DFT results

We ran DFT (PBEsol) on CuSnCd2O4 [Imm2, No. 44] and found that its V/N is 15.1 A^3/atom. When BiAuSr [R3m, No. 160] is calculated with r2SCAN meta-GGA, the enthalpy of formation is -0.80 eV atom⁻¹. When Nb5Si3 [I4/mcm, No. 140] is calculated with r2SCAN+SOC, the density of states within about 0.4 eV of the Fermi energy is 0.394 states/eV per atom. We ran GW (G₀W₀@HSE06) on Al3Ga3In2Sb8 [P3m1, No. 156] and found that its calculated direct gap E_g,dir is 0.923 eV. When SnPd4Sb [P4mm, No. 99] is calculated with DFT (PBEsol), the V/N is 17.4 A^3/atom. We ran SevenNet-0 (machine-learned potential) on Na3KI4 [Cmmm, No. 65] and found that its enthalpy of formation is -1.44 eV atom⁻¹. When Mg2CdZnS4 [P1] is calculated with HSE06 hybrid DFT, the enthalpy of formation is -1.19 eV atom⁻¹. When Ga4Se3S [P63mc, No. 186] ([1-100] axis strained uniaxially by -2.4%) is calculated with r2SCAN+D3(BJ), the m_e* is 0.43 m_e. We ran DFT (PBEsol) on Pd3Ni3Co2 [P2/m, No. 10] (uniaxial strain ∥ [010]: +2%, transverse dimensions constant) and found that its density of states within about 0.2 eV of the Fermi energy is 1.200 states/eV per atom, its spin polarisation of the electronic states near the Fermi level is -71.80 %, its largest atomic spin magnetic moment is 1.859 μB, its strain energy is 4.865 meV atom⁻¹ and its uniaxial stress (+ tensile, − compressive) is 6.262 GPa. We ran MS0 on Mo7Ti [P4/mmm, No. 123] and found that its density of states within about 0.2 eV of the Fermi energy is 0.506 states/eV per atom. We ran DFT (PBEsol) on In5Te6 [C2/m, No. 12] (-3% isotropic strain within the (010) plane) and found that its density of states within about 0.4 eV of the Fermi energy is 0.287 states/eV per atom, its strain energy is 12.02 meV atom⁻¹ and its mean in-plane stress σ_∥ (positive = tensile) is -2.306 GPa. When CuLuO2 [R-3m, No. 166] is calculated with MACE-MPA-0 (machine-learned potential), the Hill shear modulus is 42.58 GPa, the VRH Young's modulus is 115.1 GPa, the elastic tensor component C11 is 198.0 GPa, the elastic tensor component C12 is 71.84 GPa, the elastic tensor component C13 is 92.80 GPa and the elastic tensor component C33 is 280.9 GPa. We ran PET-OMAD-S (machine-learned potential) on SnZn4Te5 [R-3m] and found that its enthalpy of formation is -0.19 eV atom⁻¹. We ran PET-OMat-S (machine-learned potential) on CdV5C2 [Immm, No. 71] and found that its Hill shear modulus is 66.74 GPa, its VRH Young's modulus is 178.2 GPa, its Poisson's ratio from the Hill-averaged bulk and shear moduli is 0.335, its aggregate compressional wave velocity V_P is 6.349 km s⁻¹, its v_t (polycrystal) is 3.165 km s⁻¹ and its Debye temperature from elastic constants is 459.4 K. When MgGeO3 [R3, No. 146] (-1.2% isotropic strain within the (0001) plane) is calculated with HSE06 hybrid DFT, the calculated direct gap E_g,dir is 4.846 eV, the strain energy is 4.275 meV atom⁻¹ and the mean in-plane stress σ_∥ (positive = tensile) is -5.717 GPa. As measured, unstrained MgGeO3 (Pbca) has an optical gap of 5.68 eV (polycrystal, 295 K, diffuse reflectance). We ran BEEF-vdW on MnS6F2 [C2/m, No. 12] (AFM, alternating (110) planes) (remark: doubtful: it includes the strain energy of another functional's geometry) and found that its energy difference ΔE with respect to the ferromagnetically initialised state is 12.92 meV per Mn atom.